PET-OMat-S (machine-learned potential) predicts that LaCoGa5 (P4/mmm) has a formation energy of -0.43 eV per atom.
HSE06 gives trigonal Ni3Pd3Co4 (P3m1, #156) ([11-20] axis strained uniaxially by +1%) a net magnetic moment of 1.17 μB per atom.
PBEsol gives CeCo3B2 (P6/mmm) (+1% biaxial strain in the (0001) plane) a volume of 10.7 Å³ per atom. Experiment gives unstrained CeCo3B2 (P6/mmm) a volume of 11.23 Å³/atom (diffraction).
PBEsol gives hexagonal Sn2Ti3Zr3Si (P-62m, #189) a volume of 19.3 Å³ per atom.
mBEEF predicts that MnZn (P4/mmm) (spins up-up-down) (remark: doubtful) has an energy relative to the parallel start of 32.44 meV per Mn atom.
DD-RSH-CAM predicts that monoclinic Lu2SSe2 (C2/m, #12) (C2/m ordering) has a calculated band gap of 2.58 eV.
PBEsol predicts that monoclinic La2C2N4ClF (Pm, #6) has a calculated band gap of 3.25 eV.
G0W0+BSE predicts that C2Br3N (Cmc21) (at 3 GPa) has a binding energy of the lowest direct exciton of 1.209 eV, an energy of the lowest bright exciton of 4.704 eV and a refractive index at 589 nm with excitons of 1.857.
PET-OMat-S (machine-learned potential) predicts that cubic GaAlCa6O2 (Fm-3m, #225) has a shear modulus (Hill average) of 34.03 GPa, a Young's modulus (Hill average) of 83.44 GPa, an elastic constant C11 of 80.04 GPa, an elastic constant C12 of 36.14 GPa, an elastic constant C44 of 45.65 GPa and a Poisson's ratio (Hill average) of 0.226.
r2SCAN gives rhombohedral BiCo2MgO6 (R3, #146) (at 16 GPa) a change in volume of -7.189 %.
Stillinger-Weber (force field) predicts that 4H-zinc monosulfide ([0001] axis strained uniaxially by +1%) has an energy relative to the unstrained cell of 0.388 meV/atom and a uniaxial stress, positive in tension of 0.625 GPa.
PET-OMat-S (machine-learned potential) predicts that hexagonal PtRu6Rh (P-6m2, #187) has an elastic constant C44 of 114.2 GPa, a Poisson's ratio (Hill average) of 0.287, a longitudinal speed of sound in a polycrystal of 5.928 km/s, a transverse speed of sound in a polycrystal of 3.237 km/s and an elastic Debye temperature of 445.9 K.
PBEsol gives tetragonal ZnRu9Fe2 (P4/mmm, #123) a net magnetic moment of 0.06 μB per atom.
HSE06 gives orthorhombic Fe2AgSbTe4 (Aem2, #39) (under biaxial strain of -2.4% in the (001) plane) a largest spin moment on one atom of 3.327 μB.
MS2 gives cubic RhKCs2F6 (Fm-3m, #225) a calculated smallest direct gap of 2.946 eV.
PBEsol gives trigonal PtMgF6 (P-31c, #163) a lowest optical phonon at the zone centre (negative if imaginary) of 81.87 cm⁻¹.
r2SCAN predicts that RbMgAs (P4/nmm) (on the lattice of RbMgSb) (remark: doubtful) has a hole mass (harmonic mean over directions) of 0.872 m_e.
HSE06 predicts that delafossite copper(I) gallium oxide (+2.25% shear deformation between [1-100] and [0001]) has a calculated smallest direct gap of 3.791 eV, an energy relative to the unstrained cell of 0.496 meV/atom and a shear stress of 0.624 GPa. When unstrained CuGaO2 (Pna21) is measured, the band gap is 1.47 eV (powder, diffuse reflectance absorption edge).
HSE06 gives W2Ru5Cu (Amm2) a bulk modulus of 327 GPa.
r2SCAN gives rhombohedral Sn2Mo15Se19 (R-3c, #167) (under biaxial strain of -2% in the (0001) plane) a lattice constant a of 9.563 Å, a lattice constant c of 59.86 Å, a density of 6.677 g/cm³, a mean distance to the nearest neighbour of 2.569 Å, a shortest distance from Se to its first shell of neighbours of 2.523 Å and a longest distance from Se to its first shell of neighbours of 2.796 Å.
r2SCAN predicts that orthorhombic AuAgSr4O6 (Cmcm, #63) (at 20 GPa) has a lattice constant a of 12.51 Å, a lattice constant b of 5.152 Å, a lattice constant c of 10.01 Å, a density of 7.729 g/cm³, a mean distance to the nearest neighbour of 2.129 Å and a mean distance from the Sr site to its 7 nearest neighbours of 2.515 Å.
r2SCAN predicts that Al4SiO8 (C2/m) has a volume of 9.5 Å³ per atom.
PBEsol predicts that Mn3NP (Cmcm) (spins ferromagnetic) has a density of states within about 0.4 eV of the Fermi level of 0.705 states/eV per atom, a spin polarisation near the Fermi level of -30.79 % and a largest spin moment on one atom of 1.886 μB.
PBEsol predicts that orthorhombic MnCuIn2S4 (Amm2, #38) has a density of 4.529 g/cm³ and a mean distance to the nearest neighbour of 2.365 Å.
PBEsol predicts that rhombohedral RbCl3 (R-3m, #166) has an elastic constant C11 of 11.04 GPa, an elastic constant C12 of 8.43 GPa, an elastic constant C13 of 8.13 GPa, an elastic constant C33 of 15.19 GPa and an elastic constant C44 of -0.14 GPa.
r2SCAN gives Co5Si (P-3m1) a density of states within about 0.2 eV of the Fermi level of 0.913 states/eV per atom, a spin polarisation near the Fermi level of -66.11 % and a largest spin moment on one atom of 1.998 μB.
PBEsol gives tetragonal AlRuCo (I4mm, #107) a formation energy of -0.26 eV per atom.
r2SCAN+rVV10 gives hexagonal Ga2Cu2S5 (P6_3/mmc, #194) a volume of 18.5 Å³ per atom.
r2SCAN gives InGa5P2As4 (P3m1) a formation energy of -0.42 eV per atom.
PBEsol predicts that MgScZn (P4/nmm) (remark: without LO-TO splitting) has a highest zone-center phonon frequency of 250 cm⁻¹.
SevenNet-l3i5 (machine-learned potential) gives trigonal ZnHg2CdS4 (P3m1, #156) an elastic constant C44 of 13.43 GPa, a Poisson's ratio (Hill average) of 0.369, a longitudinal speed of sound in a polycrystal of 3.566 km/s, a transverse speed of sound in a polycrystal of 1.624 km/s and an elastic Debye temperature of 186.1 K.
r2SCAN gives rhombohedral Lu4SrBa2O9 (R32, #155) (at 10 GPa) a change in volume of -6.962 %.